Calculated properties

wurtzite ZnTe
functional: BLYP
calculated band gap: 1.4 eV
expt.: ZnTe (P63mc): band gap 2.3 eV (nanostructure, micro-photoluminescence of single nanowires at room temperature)

(0001)-oriented 4H hexagonal Ag surface, film 16.9 angstroms in thickness
functional: DFT-PBEsol
remark: doubtful: it includes the strain energy of another functional's geometry
surface energy: 1.0 J/m2
expt.: Ag (Fm-3m): mean surface energy 1.14 J/m² (crystal-vapour)

(010)-oriented orthorhombic FePdNi surface (space group Imm2), film 3.5 angstroms in thickness
functional: EAM (force field)
surface energy: 1.8 J/m2

(100)-oriented orthorhombic ordered Si0.5Sn0.5 surface (space group Ama2), 6.3-Å-thick slab passivated with hydrogen
functional: DFT-PBEsol
electron affinity: 3.5 eV

trigonal CrFeSeTe (space group P3m1)
functional: DFT-PBEsol
lattice constant a: 3.852 Å
lattice constant c: 5.301 Å
density: 7.664 g/cm³
mean distance to the nearest neighbour: 2.521 Å
shortest distance between two atoms: 2.509 Å

MgSiO3 (space group R3c), (11-20) surface, 4.8 Å film
functional: SevenNet-l3i5+D3(BJ) (machine-learned potential)
surface energy: 1.5 J/m2

Ge3SSeTe (space group Cm), P substituting for Se, 1 in 4
functional: SevenNet-l3i5 (machine-learned potential)
substitution energy: 0.8 eV

trigonal ordered In0.5Ga0.5S0.5Se0.5 (space group P3m1), free-standing 2D crystal, 4-layer-thick film
functional: DFT (LDA)
remark: doubtful
electron affinity: 5.5 eV

rhombohedral YCoO3 (space group R-3c)
functional: DFT-PBE
volume: 10 Å³/atom

PtNiSi2, thin (010)-oriented layer, about 12 Å thick, orientation given in the ordered crystal's axes, with cobalt in place of the outermost platinum
functional: DFT-PBEsol
mean distance to the nearest neighbour: 2.259 Å
height between the outermost atoms: 9.659 Å
distance from a replaced site to the nearest atom of the rest of the film: 2.208 Å

YInScAlN4 (space group Cm)
functional: DFT-PBEsol
mean electron mass: 0.26 m_e

2H-WS2, point defect Mo_W, doped at 1 in 8, biaxially strained by +2.4% in the (0001) plane
functional: DFT-HSE06
calculated widest gap near the Fermi level: 1.235 eV
calculated gap between filled and empty levels: 1.235 eV
expt.: undoped WS2 (P63/mmc): band gap 1.35 eV (indirect, bulk)

(111)-oriented AuCu3-type LaPd3 surface, film 9.6 angstroms in thickness
functional: DFT-PBEsol
surface energy: 1.3 J/m2

Sn3SSe5 (space group P31m), neutral H interstitial, 27-atom cell, from the pure elements
functional: rev-vdW-DF2
defect formation energy: 0.3 eV

(100)-oriented orthorhombic GeSi5 surface (space group Imm2), 7.7-Å-thick slab passivated with hydrogen
functional: DFT-PBE
ionization energy: 4.7 eV

tetragonal Mg6HgSn (space group P4/mmm)
functional: DFT-r2SCAN
density of states within about 0.4 eV of the Fermi level: 0.366 states/eV per atom